Calculated properties

Calculations on L21 FeCo$_2$Ga (+2.4% biaxial (001) strain at constant perpendicular cell length) with rSCAN yield a net magnetic moment μ of 1.3 μB per atom. When unstrained FeCo2Ga (Fm-3m) is measured, the saturation moment per atom is 1.3 μB (low temperature compared to Tc, SQUID magnetometry).
With r²SCAN, we obtain for monoclinic GaB$_3$As$_2$BiSb (Cm, #8) an E$_f$ of 0.4 eV per atom.
Calculations on orthorhombic BaTiO$_3$ (Amm2, #38) with GGA-PBEsol (remark: without LO-TO splitting) yield a highest-frequency Γ mode without LO–TO splitting of 518 cm^-1. As measured, it has a highest zone-centre phonon of 532 cm⁻¹ (Raman scattering).
Calculations on Ge3S5Se (Cm) with rVV10 (remark: doubtful: the gap is so narrow that the bands may be crossed or inverted) yield a computed bandgap energy of 0.1 eV.
With AM05, we obtain for V3Fe (Pm-3n) (-2.25% biaxial strain in the (001) plane, other dimensions held) a mean density of states in a window of roughly ±0.2 eV centred on E$_F$ of 0.763 states/eV per atom, an energy relative to the unstrained structure of 23.75 meV atom⁻¹ and a direction-averaged in-plane stress σ$_{ip}$ (positive for tension) of -14.50 GPa.
Calculations on trigonal SrRu$_2$O$_6$ (P$\bar{3}$1m, #162) (under biaxial strain of +0.8% in the (10$\bar{1}$0) plane) with PBEsol+DMFT yield a highest long-lived on-site d-electron moment in the paramagnetic (PM) phase of 0.813 μ_B, a max. instantaneous d moment of 1.862 μ_B and a ratio of the quasiparticle effective mass to the band mass of 1.966.
With r²SCAN, we obtain for orthorhombic ordered Mg$_{0.5}$Cd$_{0.25}$Hg$_{0.25}$S$_{0.25}$Se$_{0.75}$ (Amm2, #38) an E$_f$ of -1.0 eV per atom.
With DFT-LDA, we obtain for cubic CoGaSn (F$\bar{4}$3m, #216) (remark: without LO-TO splitting) a highest-frequency Γ mode without LO–TO splitting of 218 cm^-1.
Calculations on monoclinic Cu$_2$CdPbS$_2$Se$_2$ (C2, #5) ([010]–[100] shear strain: +1.2%) with GGA-PBEsol yield a mean density of states in a window of roughly ±0.2 eV centred on E$_F$ of 0.262 states/eV per atom, an energy relative to the unstrained structure of 0.276 meV atom⁻¹ and a shear component of the stress tensor of 0.320 GPa.
With HSE, we obtain for tetragonal Ag$_2$CdSiSe$_4$ (I$\bar{4}$2m, #121) a computed bandgap energy of 1.3 eV.
With mBEEF, we obtain for cubic VTaNbIr (F$\bar{4}$3m, #216) an E$_f$ of -0.4 eV per atom.
Calculations on tetragonal ZnAlBO$_4$ (I$\bar{4}$, #82) (external pressure of 12 GPa) with r²SCAN yield a static dielectric constant of 6.
Calculations on tetragonal Be$_2$PAt (I$\bar{4}$2d, #122) with GGA-PBEsol yield an effective mass of electrons of 0.34 m0.
With rVV10, we obtain for tetragonal Ti$_3$Co$_2$Cu (P4/mmm, #123) a mean density of states in a window of roughly ±0.4 eV centred on E$_F$ of 1.165 states/eV per atom, a spin polarisation in the vicinity of the Fermi level of 14.84 % and a largest on-site spin moment of 0.875 μ_B.
With r²SCAN, we obtain for monoclinic Mg$_2$CdHgZn$_2$Te$_6$ (P2, #3) (under biaxial strain of -2.4% in the (001) plane) an average volume per atom of 28 Å^3/atom.
Calculations on trigonal ordered Hf$_{1.5}$Zr$_{0.5}$OS (P3m1, #156) with MACE-MPA-0 (machine-learned potential) yield an average volume per atom of 15 Å^3/atom.
With HSE, we obtain for trigonal Sn$_2$Ge$_9$Si (P3m1, #156) an average volume per atom of 25 Å^3/atom.
Calculations on trigonal ordered LiSr$_{0.5}$Ca$_{0.5}$Sb (P$\bar{3}$m1, #164) with PET-MAD-S 1.6 (machine-learned potential) yield a Hill-averaged shear modulus G$_H$ of 28.43 GPa, a Young's modulus (Voigt–Reuss–Hill average) of 67.49 GPa, an elastic stiffness c11 of 85.49 GPa, an elastic stiffness c12 of 17.93 GPa, an elastic stiffness c13 of 19.39 GPa and an elastic stiffness c33 of 48.93 GPa.
Calculations on tetragonal CrMoNi$_{10}$ (I4/mmm, #139) with GGA-PBEsol yield an average volume per atom of 11 Å^3/atom.
Calculations on triclinic ordered Si$_{0.75}$Ge$_{0.25}$TeI (P1, #1) with r2SCAN+D3(BJ) yield a computed smallest direct gap of 1.070 eV.
With r2SCAN+rVV10, we obtain for Zr3S4Te2 (P-3m1) (+1% biaxial strain in the (0001) plane, other dimensions held) a mean density of states in a window of roughly ±0.2 eV centred on E$_F$ of 0.182 states/eV per atom, an energy relative to the unstrained structure of 2.149 meV atom⁻¹ and a direction-averaged in-plane stress σ$_{ip}$ (positive for tension) of 1.274 GPa.
Calculations on tetragonal SiS$_2$ (under biaxial strain of -1.6% in the (001) plane) with r²SCAN yield a computed smallest direct gap of 3.624 eV.
With HSE, we obtain for monoclinic Cu$_2$CdSnSeTe$_3$ (Cm, #8) (+3% [010] uniaxial strain, lateral dimensions fixed) a computed smallest direct gap of 0.561 eV, an energy relative to the unstrained structure of 6.387 meV atom⁻¹ and a σ$_{uniaxial}$ (tensile > 0) of 2.294 GPa.
Calculations on orthorhombic Cu$_2$ZnSiSe$_2$Te$_2$ (Fmm2, #42) with r²SCAN yield an average volume per atom of 24 Å^3/atom.